Simulation summary

GGA-PBE gives K$_{3}$SO$_{2}$ (space group P3, trigonal) a calculated VBM–CBM gap of 1.71 eV. GGA-PBE predicts that TiBiO$_{3}$ (space group R$\bar{3}$c, rhombohedral) has a calculated VBM–CBM gap of 0.00 eV. WC predicts that the (0 0 1) surface plane of Zr$_{2}$HfN$_{3}$ (space group I4/mmm, tetragonal) (6.9 Å thick film) has a calculated VBM–CBM gap of 0.00 eV. HSE06@PBE predicts that CaBaF$_{4}$ (space group R$\bar{3}$m, rhombohedral) has a calculated VBM–CBM gap of 8.40 eV. DFT-LDA gives matlockite PbFCl a calculated VBM–CBM gap of 3.22 eV. When PbFCl (P4/nmm) is measured, the optical gap is 4.59 eV (single crystal, transmission edge). r²SCAN predicts that the (1 1 0) surface plane of CsCl-type GaIr (space group Pm$\bar{3}$m, cubic) (8.7 Å thick film) has a calculated VBM–CBM gap of 0.00 eV. DFT-LDA gives a freestanding sheet of Nb$_{3}$Cl$_{8}$ (triniobium octachloride) (space group P$\bar{3}$m1, trigonal) (3-layer-thick film) a calculated VBM–CBM gap of 0.00 eV. Experimentally, bulk Nb3Cl8 (P-3m1) has an optical gap of 1.12 eV (100 nm, optical absorption peak). GGA-PBEsol predicts that the (0 0 1) surface plane of monoclinic cobalt diantimonide (space group P2$_{1}$/c, monoclinic) (11.5 Å thick film) has a calculated VBM–CBM gap of 0.00 eV. In the lab, bulk CoSb2 (P21/c) shows a band gap of 0.17 eV (thermal gap).